Calculated properties

formula  symmetry  system  measured  theory  volume [Å³ per atom]
tetragonal germanium disulfide  I$\bar{4}$2d  uniaxial strain ∥ [110]: +1.2%  unstrained GeS2 (I-42d): volume = 22.88 Å³/atom (diffraction)  r²SCAN  24
hexagonal Ti$_{2}$WC$_{2}$Si  P$\bar{6}$m2  -  -  HSE  12
rhombohedral SnB$_{2}$TiO$_{6}$  R$\bar{3}$  +0.8% biaxial strain parallel to (11$\bar{2}$0)  -  r²SCAN  11
cubic Cd$_{4}$Te$_{3}$Se  P$\bar{4}$3m  -  -  PET-OMat-S (machine-learned potential)  35
PtCuZn4  C2/m  -  -  r²SCAN  14
hexagonal Mg$_{3}$ZnO$_{4}$  P$\bar{6}$m2  uniaxial strain ∥ [11$\bar{2}$0]: +1%  -  PET-OMAD-S (machine-learned potential)  11
trigonal TaV$_{3}$Ga$_{2}$C$_{2}$  P3m1  -  -  OFR2  12
tetragonal SrAl$_{2}$Po$_{4}$  I422  -  -  rev-vdW-DF2  36